HSE06+BSE gives Al5H9 in I4mm a median ħω of optical transitions of 4.885 eV.

LDA predicts that Mn3Sn in P63/mmc has a mean density of states in a window of roughly ±0.2 eV centred on EF of 1.508 states/eV per atom, a spin polarization near the Fermi level of 57.11 % and a largest local spin magnetic moment μ_spin of 1.413 Bohr magnetons. When it is measured, the ordered moment is 3 μB (for Mn, by neutron diffraction).